Calculated properties

## CaHf<sub>3</sub>B<sub>8</sub> (space group P6/mmm)
DFT (r2SCAN) results
crystallographic density D<sub>x</sub>: 8.87 g/cm^3
E<sub>hull</sub> (compound itself excluded from the hull): 87 meV per atom
atomization energy per atom: 6.72 eV per atom
total DOS at the Fermi energy: 0.15 per eV per atom

## Rb2HfO3 (space group Pnma), (010) surface
DFT (r2SCAN) results
surface energy: 0.24 J/m^2

## Zr<sub>3</sub>SnO<sub>8</sub> (space group P1)
hybrid DFT (HSE06) results
calculated direct band gap: 5.19 eV
crystallographic density D<sub>x</sub>: 6.12 g/cm^3
E<sub>hull</sub> (compound itself excluded from the hull): 36 meV per atom

## Fe<sub>3</sub>Rh (space group Fm-3m)
DFT (r2SCAN) results
atomic volume: 12.6 A^3/atom

## GeSb<sub>4</sub>Se<sub>4</sub> (space group P-3m1)
rev-vdW-DF2 results
atomic volume: 27.1 A^3/atom

## La<sub>3</sub>Bi<sub>2</sub>ThHO<sub>3</sub> (space group Pmm2), temperature: 300
Boltzmann equation in the hybrid HSE06 results
HSE06-BTE ⟨κ<sub>l</sub>⟩ at 300 K: 4.38 W/mK
lowest principal lattice thermal conductivity (LTC) at 300 K from an HSE06 phonon BTE calculation: 2.03 W/mK
max-to-min anisotropy ratio of the phonon thermal conductivity at 300 K from HSE06 BTE calculations: 2.81
mean relative phonon linewidth at 300 K (BTE, HSE06): 1.50 %
κ<sub>C</sub>/(κ<sub>P</sub> + κ<sub>C</sub>) at 300 K (phonon BTE, HSE06): 2.00 %

## gadolinium metaborate (space group R-3c)
r2SCAN, with HSE06's ε∞ results
maximum zone-center phonon frequency with LO-TO splitting: 1561 1/cm

## CuBe<sub>2</sub>CoO<sub>4</sub> (space group P6<sub>3</sub>/mmc)
r2SCAN+U results
magnetic moment: 0.00 Bohr magnetons per atom

## Bi2In2Ga3SnO11 (space group P3m1)
r2SCAN, for the best-conducting or the mean polarisation results
photon energy for an interband contribution of 1 to the imaginary permittivity (light polarized along the best-conducting direction or polarization-averaged): 0.47 eV
ħω_p of the lowest plasmon (most conductive polarisation or polarisation average): 1.64 eV

## Au<sub>5</sub>Pb (space group P6/mmm)
DFT (PBEsol) results
E<sub>f</sub>: 0.03 eV per atom

## Li2CuSb (space group F-43m)
hybrid DFT (HSE06) results
calculated direct band gap: 1.85 eV

## hafnium oxide (space group Pbcn)
DFT (r2SCAN) results
atomic volume: 12.2 A^3/atom
measured: HfO2 (P21/c): volume 11.53 Å³/atom (diffraction)